Simulation summary

crystal	symmetry	observed	theory	remark	formation enthalpy [eV atom⁻¹]
MnP-type IrSi	Pnma	formation enthalpy -129 kJ/mol	PBE	doubtful: it includes the strain energy of another functional's geometry	-0.65
SnIn<sub>3</sub>Ag<sub>3</sub>Sb	Pmm2	-	PBEsol	-	0.07